DFT results

AlAs, (110)-cut slab, about 8 Å thick | LAK | calculated band gap: 1.76 eV
rock-salt NiH | WC | calculated band gap: 0.00 eV
Ga$_{3}$P$_{2}$As in P3m1 | HSE06@PBE | calculated band gap: 1.75 eV
AuSe, (010)-cut slab, about 8 Å thick, with Cu for the outermost Au | LDA | calculated band gap: 0.00 eV
(110)-oriented beta-ZrSi surface, 10.5 Å film | LDA | calculated band gap: 0.00 eV; vs measured: bulk ZrSi (B27, Pnma): band gap 0 eV (metallic, no gap)
(110)-oriented Nb surface, 11.5 Å film | LDA | calculated band gap: 0.00 eV; vs measured: bulk Nb (Im-3m): band gap 0 eV (a metal, no gap)
SnO in Pmn2$_{1}$, atomically thin sheet, 2 layers | HSE06 | calculated band gap: 2.83 eV; vs measured: SnO (P4/nmm): optical gap 4.2 eV (nanostructure, 1 layer, electron energy-loss onset)
AgCl, (001)-cut slab, about 11 Å thick, with Cu for the outermost Ag | HSE06 | calculated band gap: 2.38 eV